Calculated properties

In2BNSb2 (Cm)
functional: PET-OMat-S (machine-learned potential)
remark: without LO-TO splitting
highest Γ-point phonon frequency: 948 cm^-1

BaLa (Cmmm)
functional: r2SCAN
remark: without LO-TO splitting
highest Γ-point phonon frequency: 75 cm^-1

Ga2AlP2As (P-3m1), under an applied pressure of 1.5 GPa
functional: r2SCAN
remark: without LO-TO splitting
highest Γ-point phonon frequency: 290 cm^-1

TiZr3SSe7 (P3m1), -0.5% biaxial strain parallel to (0001)
functional: rVV10
remark: without LO-TO splitting
highest Γ-point phonon frequency: 306 cm^-1

NbAu2 (P6/mmm), under an applied pressure of 12 GPa
functional: PBEsol
remark: without LO-TO splitting
highest Γ-point phonon frequency: 197 cm^-1

SnMo4S3Se7 (P3m1)
functional: r2SCAN+rVV10
remark: without LO-TO splitting
highest Γ-point phonon frequency: 351 cm^-1

Zr4WCr (P4/mmm), on the lattice of Ta4WCr
functional: HSE06
remark: doubtful; without LO-TO splitting
highest Γ-point phonon frequency: 263 cm^-1

NaBiSTe (R3m)
functional: HSE06
remark: without LO-TO splitting
highest Γ-point phonon frequency: 204 cm^-1

WO3 (Pbcn), +1% uniaxial strain along [100]
functional: HSE06
remark: without LO-TO splitting
highest Γ-point phonon frequency: 1110 cm^-1

hexagonal-diamond germanium, +2.4% biaxial strain parallel to (11-20)
functional: AM05
remark: without LO-TO splitting
highest Γ-point phonon frequency: 278 cm^-1
measured: unstrained Ge (4-layer polytype, P63/mmc): highest zone-centre phonon = 299 cm⁻¹ (powder, Raman)

AsSeBr (P21/m)
functional: HSE06+D3
remark: without LO-TO splitting
highest Γ-point phonon frequency: 272 cm^-1

Rb3BAs2 (C2/c), under an applied pressure of 4.5 GPa
functional: PBEsol
remark: without LO-TO splitting
highest Γ-point phonon frequency: 1034 cm^-1

Mg2GaPN4 (Pmn21), -0.8% biaxial strain in the (001) plane
functional: r2SCAN
remark: without LO-TO splitting
highest Γ-point phonon frequency: 940 cm^-1

K2SrMgBi2 (P-4m2)
functional: LDA
remark: without LO-TO splitting
highest Γ-point phonon frequency: 190 cm^-1

Ti2W3 (R-3m), +3% (0001) biaxial strain, out-of-plane dimension fixed
functional: PBEsol
remark: without LO-TO splitting
highest Γ-point phonon frequency: 252 cm^-1

delafossite YCuO2 (R-3m), +4.5% shear deformation between [11-20] and [1-100]
functional: PBEsol
remark: without LO-TO splitting
highest Γ-point phonon frequency: 675 cm^-1